DFT results

Hf2Mn3Re [R-3m] by DFT-LDA => net spin moment 0.43 μB per atom
La3Pd8Zr3 [R3] by HSE => calculated band gap 0.00 eV
FePd4In5 [P4/mmm] by SevenNet-l3i5 (machine-learned potential) => lowest q = 0 optical phonon frequency ν_opt (minus sign if imaginary) 32.16 cm⁻¹
C2O6SrZn [R-3] by r²SCAN+D3(BJ)-ATM => average volume per atom 11.5 Å3/atom
BiLa2Te [Cmme] by PET-OMat-S (machine-learned potential) => incompressibility 49 GPa
AgHgCdSiS4 [I-4] by GGA-PBEsol => density of states within about 0.2 eV of the Fermi energy 0.521 states/eV per atom
Cr4Ru [I4/m], -3% equibiaxial strain in (100), other strain components zero by GGA-PBEsol => calculated band gap 0.00 eV
AlIn4PSb4 [R3m] by PET-OMat-S (machine-learned potential) (remark: without LO-TO splitting) => highest Γ-point phonon frequency 311 cm⁻¹
AgAsNa2S3Se [Cm] by GGA-PBEsol => mass density 3.633 g/cm3, mean distance to the closest neighbouring atom 2.397 Å, unit-cell parameter a 7.765 Å, lattice constant b 7.782 Å, unit-cell parameter c 6.499 Å, β angle of the conventional unit cell 109.9 degrees
Ti5Al3 [I4/mcm] by r²SCAN => average volume per atom 16.8 Å3/atom
AlO6ScZn3 [R3m], biaxial ε∥ = -0.75%, (11-20) plane by GGA-PBEsol => energy difference ΔE with respect to the unstrained lattice 1.248 meV per atom, half-trace of the in-plane stress tensor (compression negative) -1.954 GPa
AuCa6Pt2 [P-31m] by PET-OMat-S (machine-learned potential) => incompressibility 25 GPa
Mn5Zn [Cmmm], in the Mn5Al lattice by GGA-PBEsol => mean distance to the closest neighbouring atom 2.364 Å, avg. NN distance at the Zn site (14 neighbors) 2.616 Å
C3Ga6N2 [R-3m] by GGA-PBEsol => ΔEf 0.17 eV per atom
In4Ga2Se5S [P3m1], at 6 GPa by HSE06+D3 (remark: doubtful) => electron band mass 0.35 m_0
bismuth selenide chloride (BiSeCl) [P2_1/m] by r²SCAN+D3(BJ) => optical absorption threshold at 10 per micron 2.844 eV, R(589 nm) 27.97 %, n at 589 nm 3.243, optical extinction coefficient at a wavelength of 589 nm 0.087, n at 193 nm 0.560, optical extinction coefficient at a wavelength of 193 nm 1.856
C12H8Br2AuN4 [P-1] by r²SCAN => unit-cell parameter a 7.430 Å, lattice constant b 7.471 Å, unit-cell parameter c 8.079 Å, mass density 2.603 g/cm3, mean distance to the closest neighbouring atom 1.288 Å, shortest Br nearest-neighbour distance 2.648 Å
Al8As3PSb4 [C2], uniaxial [010] strain of -1.5% by optB88-vdW => electron band mass 0.34 m_0
BiGaIn6 [P4/mmm], biaxial ε∥ = -3%, (100) plane by r²SCAN => unit-cell parameter c 8.662 Å, mass density 7.584 g/cm3, mean distance to the closest neighbouring atom 3.156 Å, shortest Ga nearest-neighbour distance 3.079 Å, distance from gallium to the furthest atom in its first coordination sphere 3.506 Å, lattice strain perpendicular to the (100) planes 7.099 %
CdMgO4Zn2 [I-4m2] by MACE-MPA-0 (machine-learned potential) => incompressibility 148 GPa
LaAg2Ga2 [I4/mmm] by BEEF-vdW => ΔEf -0.39 eV per atom
GeNiPt2 [Fmmm] by PET-OMat-S (machine-learned potential) => ΔEf -0.32 eV per atom
HgMg2Te4Zn [P3m1] by SCAN => calculated lowest direct band-gap energy E_dir 0.740 eV
Hf2S2SeTe [Cm], external pressure of 4 GPa by r²SCAN+D3(BJ) => density of states within about 0.2 eV of the Fermi energy 0.056 states/eV per atom
tungstic oxide (WO3) [P4/nmm], +2.25% shear deformation between [001] and [100] by AM05 => energy difference ΔE with respect to the unstrained lattice 1.320 meV per atom, shear stress 1.335 GPa
Al2Hf2Ni3Pt [P3m1] by MACE-MPA-0 (machine-learned potential) => ΔEf -0.79 eV per atom
IrNi2PtTi2Tl2 [P-4m2] by PET-OMat-S (machine-learned potential) => average volume per atom 16.1 Å3/atom
Mo3Nb2 [R-3m] by r²SCAN+SOC (remark: doubtful: it includes the strain energy of another functional's geometry) => ΔEf -0.12 eV per atom
Co6Nb7 [R-3m], uniaxial [11-20] strain of +1% by GGA-PBEsol => calculated band gap 0.00 eV
ClCsO3 [R3m] by AM05 => average volume per atom 19.2 Å3/atom [experiment: volume 19.67 Å³/atom (298 K, diffraction)]
CuFe2Ni3 [P4/mmm], biaxial ε∥ = -0.75%, (110) plane by GGA-PBEsol => lattice strain perpendicular to the (110) planes 0.962 %
Co4Ge4Hf3 [Immm] by BEEF-vdW => ΔEf -0.54 eV per atom